Computed values

We ran GW (G0W0 from PBE) on InAlP2 (P-4m2, tetragonal) and found that its computed VBM–CBM gap is 2.2 eV. When In0.5Al0.5P (zincblende random alloy, F-43m) is measured, the smallest direct gap is 2.6 eV (film, low-temperature optical absorption).
When Hf2CoIr2NiAl2 (P-4m2) is calculated with r2SCAN+SOC, the computed VBM–CBM gap is 0.0 eV.